Compound, Symmetry, System, Theory, Remark, Calculated VBM–CBM gap [eV], measured
AgCr2BiF8, I422, -, r2SCAN+rVV10, -, 2.06, -
Zn2SSe, I-42d, -, GW (G0W0@r2SCAN), -, 3.07, -
ScSbS2, C2/c, -, HISS, -, 0.00, -
GaAl3P2NAs, Pm, -, r²SCAN, doubtful: the gap is so narrow that the bands may be crossed or inverted, 0.05, -
hexagonal zinc sulfide, -, [1-100]–[0001] shear strain: +6.75%, HISS, -, 3.85, "unstrained ZnS (2H, P63mc): band gap = 3.91 eV (2 K, gap at Gamma)"
La3YO6, Cm, -, GGA-PBEsol, -, 3.83, -
2H-tungsten disulfide, -, -, rev-vdW-DF2, -, 0.97, "band gap = 1.3 eV (2H, bulk)"
Cs4RbCuO2Te, P4/mmm, [110]–[001] shear strain: +1.12%, GGA-PBEsol, -, 0.74, -
TaW2Ti, Pm, -, r²SCAN, -, 0.00, -
Pt3Rh, Pm-3m, lattice fixed to that of Mn3Rh, TASK, -, 0.00, -
CaZr2TeO8, Cmmm, +1.5% biaxial strain in the (001) plane, HSE, -, 3.84, -
beta-tungsten diphosphide, -, "+2% (001) biaxial strain, out-of-plane dimension fixed", HISS, -, 0.00, "unstrained WP2 (Cmc21): band gap = 0 eV (a metal, no gap)"